First-principles data

We ran r²SCAN on Cu₂Al in Pnma and found that its density of states within about 0.4 eV of the Fermi level is 0.232 states/eV per atom.
When HfCu in P4/nmm is calculated with HSE, the computed band gap is 0.00 eV.
When V₂RuPt in Pmmm (1 + 1 superlattice) is calculated with vdW-DF-cx (remark: doubtful: it includes the strain energy of another functional's geometry), the formation energy is -0.36 eV per atom.
When Ti₆HfAl in P6̄m2 (1 + 1 superlattice) is calculated with HSE, the density of states within about 0.4 eV of the Fermi level is 0.588 states/eV per atom.
We ran LDA on ScPtPdZn in I4̄m2 and found that its computed band gap is 0.00 eV.
We ran GGA-PBEsol on MnFeCo in Cmme (2 + 2 superlattice) and found that its net magnetic moment is 1.73 μB per atom.
We ran PET-OMat-S (machine-learned potential) on Nb₂Cd₃Ir₃ in R3̄m (1 + 1 superlattice) and found that its volume is 17.2 Å³ per atom.
When Ta5V5Cu2 in Pmmm (1 + 1 superlattice) is calculated with r2SCAN+SOC, the density of states within about 0.4 eV of the Fermi level is 1.183 states/eV per atom.
We ran PET-OMAD-S (machine-learned potential) on Ag₂BiSb in Pmma (1 + 1 superlattice) (remark: doubtful: it relaxed to a cell whose proportions differ from the given one's by over 8%) and found that its formation energy is 0.06 eV per atom.
We ran HSE on NbPd₃ in Pmmn and found that its computed band gap is 0.00 eV.
Measurements on Cu2GeSe3 (Cc) find a volume of 21.48 Å³/atom (293 K, diffraction). When orthorhombic Cu₂GeSe₃ is calculated with r²SCAN, the volume is 21.6 Å³ per atom.
We ran PET-OMat-S (machine-learned potential) on RuPtCuAl₃ in Cmmm (1 + 1 superlattice) and found that its formation energy is -0.66 eV per atom.
When CoCuPtAl₂ in Pmm2 (1 + 1 superlattice) is calculated with PET-OMat-S (machine-learned potential), the volume is 13.4 Å³ per atom.
When HfZrTi₂Ir₂ in Pmma (2 + 2 superlattice) is calculated with PET-OMat-S (machine-learned potential), the volume is 17.5 Å³ per atom.
We ran r²SCAN on LaTa₂Sn₂ in I4/mmm and found that its volume is 24.1 Å³ per atom.
When Lu₆Al₂CO in P4/mmm (2 + 2 superlattice) is calculated with r2SCAN-L, the density of states within about 0.4 eV of the Fermi level is 0.443 states/eV per atom.
We ran EAM (force field) on Pt₃Cu₂ in R3̄m and found that its volume is 13.7 Å³ per atom.
When FrCsPtH₂ in I4mm (1 + 1 superlattice) is calculated with GGA-PBEsol, the volume is 25.4 Å³ per atom.
Experimentally, NbCo2 (Fd-3m) has a formation enthalpy of -13.7 kcal/mol (298 K). When C15 NbCo₂ in Fd3̄m is calculated with SevenNet-0 (machine-learned potential), the formation energy is -0.18 eV per atom.
We ran GGA-PBEsol on Ti₂Fe₄AlGa in Pmma (2 + 2 superlattice) and found that its formation energy is -0.41 eV per atom.
We ran GAM on FeNiPd3Au in Pmmm (1 + 1 superlattice) and found that its computed band gap is 0.00 eV.
When CdCoNiIn in F4̄3m is calculated with PET-OMat-S (machine-learned potential) (remark: not the ground state), the bulk modulus is 113 GPa.
We ran HSE on RuPt4Au in Amm2 and found that its computed band gap is 0.00 eV.
We ran GGA-PBEsol on Zr₆MnInBi in P6̄ and found that its computed band gap is 0.00 eV.